Task: estimate the PBE+D3(BJ) result for GaAlAs₂ (space group P3m1, no. 156).
Answer: calculated E_gap 0.76 eV

Task: estimate the WC result for Co₃Al₂Fe (space group P-3m1, no. 164).
Answer: total magnetic moment per atom 0.83 μB per atom

Q: What does r2SCAN+rVV10 give for the (001) surface of FeSiO3 (space group C2/c) (5.0 Å film)?
A: The total magnetic moment per atom is 0.80 μB per atom.

Task: estimate the PBEsol result for KRbMg₄As₂S₂ (space group C222, no. 21) (remark: doubtful: it includes the strain energy of another functional's geometry).
Answer: E_f -0.78 eV/atom

Task: estimate the PBE result for neutral Vac_C in Ti₂AlC MAX phase (space group P6₃/mmc, no. 194) (32-site supercell).
Answer: average outward breathing displacement of the defect's nearest neighbours 0.065 Å and greatest distance moved by any host atom 0.065 Å

Task: estimate the PBE result for CaRh₂O₄ (space group Fd-3m, no. 227).
Answer: calculated density 5.752 g/cm3, mean nearest-neighbor separation 2.100 Å, lattice parameter a 8.945 Å and mean Ca–neighbor distance (4 nearest neighbors) 2.237 Å

Task: estimate the PBE result for B2 CoFe (space group Pm-3m, no. 221).
Answer: lattice parameter a 2.845 Å, calculated density 8.273 g/cm3, mean nearest-neighbor separation 2.464 Å and separation of the closest pair of atoms 2.464 Å
In experiments on it, a = 2.857 Å (CsCl type) and the density is 8.23 g/cm³ (wairauite, calculated from X-ray cell).

Task: estimate the PBE result for Ti_Y in YScInN₃ (space group P3m1, no. 156) (1 out of 4).
Answer: lattice parameter a 3.313 Å, c 8.009 Å, mean dopant-site bond length (CN = 6) 2.244 Å and relative change in volume per atom -2.910 %

Task: estimate the PBEsol result for the (0 0 1) surface of CaBi₂ (space group Cmcm, no. 63) (6.8 Å slab) (remark: doubtful).
Answer: D(E) averaged from about 0.2 eV below to about 0.2 eV above EF 0.936 states/eV per atom

Q: What does PBEsol give for RbKTc₂O₈ (space group I-4, no. 82)?
A: The K0 is 21 GPa.

Task: estimate the LAK result for SrHfZnCd₃Sb₄ (space group Pm, no. 6).
Answer: calculated E_gap 0.00 eV

Task: estimate the SevenNet-l3i5 (machine-learned potential) result for Cl substituting for O (next to 1 Ga) in ZnTlGaO4 (space group R3m) (1 in 16).
Answer: ΔE_sub 2.09 eV

Q: What does PBEsol give for RuRh₂CoAl₄ (space group P4mm, no. 99)?
A: The lattice parameter a is 2.942 Å, the c is 11.73 Å, the calculated density is 7.744 g/cm3, the mean nearest-neighbor separation is 2.527 Å and the separation of the closest pair of atoms is 2.475 Å.

Q: What does PBEsol give for the (0 0 1) surface of NbH (space group I4/mmm, no. 139) (9.8 Å slab)?
A: The D(E) averaged from about 0.2 eV below to about 0.2 eV above EF is 0.959 states/eV per atom.

Q: What does PBE give for the (10-10) surface of NiAs-type MnSb (space group P6₃/mmc, no. 194) (7.1 Å slab)?
A: The total magnetic moment per atom is 1.72 μB per atom.

Task: estimate the PBE+D3(BJ) result for an isolated sheet of Zn₂PBr (space group R3m, no. 160) (1-layer-thick film).
Answer: mean nearest-neighbor separation 2.366 Å, thickness between the outermost atoms 3.632 Å and lattice parameter a 3.980 Å

Q: What does HSEsol give for GeSiN₂O (space group P2₁, no. 4)?
A: The calculated lowest direct bandgap is 5.376 eV.

Q: What does LDA give for the (10-10) surface of MnSe (space group P6₃/mmc, no. 194) (13.1 Å slab) (remark: not the ground state)?
A: The E_vac − EF is 5.00 eV.

Q: What does LDA give for an isolated sheet of SnPtSe₄ (space group P2/m, no. 10) (1-layer-thick film)?
A: The energy of cleavage is 0.30 J/m^2.

Q: What does r2SCAN give for the (1 0 0) surface of rutile GeO₂ (11.1 Å slab)?
A: The E_vac − E_CBM is 6.01 eV.

Q: What does r2SCAN+D4 give for an isolated sheet of In₃GaS₄ (remark: doubtful)?
A: The VBM depth below vacuum is 6.70 eV.

Q: What does r2SCAN+SOC give for Mo_W in W₂B (space group I4/mcm, no. 140) (1 out of 16) (remark: doubtful: it includes the strain energy of another functional's geometry)?
A: The ΔE_sub is -0.12 eV.

Q: What does PET-MAD-S 1.6 (machine-learned potential) give for neutral Li_Cu in LiCuIn₂Te₄ (space group I-4, no. 82) ((001) biaxial strain ε = +2%, 32-atom cell, relative to the pure elements)?
A: The E_f is -1.71 eV.

Task: estimate the PBE result for Ag₂GeS₃ (space group Cmc2₁, no. 36).
Answer: calculated E_gap 0.47 eV
In the lab, it shows a band gap of 1.98 eV (optical absorption edge).

Task: estimate the r2SCAN result for neutral Gaᵢ in InGa₂Al₃N₆ (space group Pm, no. 6) (vs. pure elements, 24 atoms/cell).
Answer: E_f 8.32 eV

Q: What does PBE give for a (110) film of MgSiN2 (about 10 Å thick (on the ordered crystal's own axes), with Hg for the outermost Mg)?
A: The calculated E_gap is 2.15 eV.

Task: estimate the LDA result for SnSi₇Ge₈ (space group F-43m, no. 216).
Answer: K0 80 GPa

Q: What does r2SCAN+D3(BJ) give for TaVS₅ (space group Pmm2, no. 25)?
A: The D(E) averaged from about 0.2 eV below to about 0.2 eV above EF is 0.210 states/eV per atom.

Q: What does rVV10 give for an isolated sheet of Ge₂SSe (space group Pmc2₁, no. 26) (1-layer-thick film)?
A: The energy of cleavage is 0.50 J/m^2.

Task: estimate the PBEsol result for C15 ScAl₂ (space group Fd-3m, no. 227).
Answer: D(E) averaged from about 0.4 eV below to about 0.4 eV above EF 0.542 states/eV per atom

Task: estimate the PBEsol result for the (1 1 0) surface of Co₂PtNiAl₄ (space group P4/mmm, no. 123) (8.0 Å slab).
Answer: mean nearest-neighbor separation 2.446 Å, film thickness (nucleus to nucleus) 6.357 Å and separation of the closest pair of atoms 2.361 Å

Q: What does PBEsol give for a sheet of Na2ReIBr5?
A: The largest local magnetic moment (spin contribution) is 2.159 μ_B.